- tetragonal NiPtCu₆ (P4/nmm, tetragonal): DFT-PBEsol electronic density of states near the Fermi level (within about 0.4 eV) 0.421 states/eV per atom
- Y4Ir7Pb6 (Im-3m), +1% uniaxial strain along [001]: DFT-HSE06 electronic density of states near the Fermi level (within about 0.4 eV) 0.297 states/eV per atom, E_strained − E_unstrained 1.353 meV/atom, uniaxial stress σ (positive in tension) 2.080 GPa
- NbSi2C3 (P3m1), at 3 GPa: DFT-PBEsol electronic density of states near the Fermi level (within about 0.4 eV) 0.233 states/eV per atom
- CoAu2SnIn (P3m1), spins alternating (10-10) planes: DFT-r2SCAN electronic density of states near the Fermi level (within about 0.4 eV) 0.418 states/eV per atom, largest local magnetic moment (spin contribution) 1.558 Bohr magnetons
- trigonal Ba₆NiCu (P3̄1c, trigonal): vdW-DF2 electronic density of states near the Fermi level (within about 0.4 eV) 0.744 states/eV per atom
- trigonal Ag₂SnBi (P3m1, trigonal): optB88-vdW electronic density of states near the Fermi level (within about 0.4 eV) 0.414 states/eV per atom
- trigonal AgNi₈CuSn₂ (P3m1, trigonal): DFT-PBEsol electronic density of states near the Fermi level (within about 0.4 eV) 1.128 states/eV per atom
- tetragonal In₂AlSe₄ (I4̄2m, tetragonal): DFT-r2SCAN electronic density of states near the Fermi level (within about 0.4 eV) 0.291 states/eV per atom
- trigonal Ti₃VAl₂N₂ (P3̄m1, trigonal), P3̄m1 ordered phase, 0% dissimilar pairs: DFT-PBEsol electronic density of states near the Fermi level (within about 0.4 eV) 0.484 states/eV per atom, energy difference ΔE with respect to the P3m1 ordered configuration -2.126 meV/atom
- L10 PdFe: LAK (remark: not the ground state) electronic density of states near the Fermi level (within about 0.4 eV) 0.871 states/eV per atom, largest local magnetic moment (spin contribution) 3.472 Bohr magnetons; vs lab value: ordered moment = 3.01 μB (for Fe, extrapolated from room temperature to 0 K, by neutron diffraction)
- monoclinic RhSb₃Se₃S₅ (Cm, monoclinic): rev-vdW-DF2 electronic density of states near the Fermi level (within about 0.4 eV) 0.399 states/eV per atom
- orthorhombic TiRuSi (Pnma, orthorhombic), -4.5% equibiaxial strain in (001): DFT-PBEsol electronic density of states near the Fermi level (within about 0.4 eV) 0.539 states/eV per atom, E_strained − E_unstrained 47.57 meV/atom, direction-averaged in-plane stress σip (positive for tension) -13.37 GPa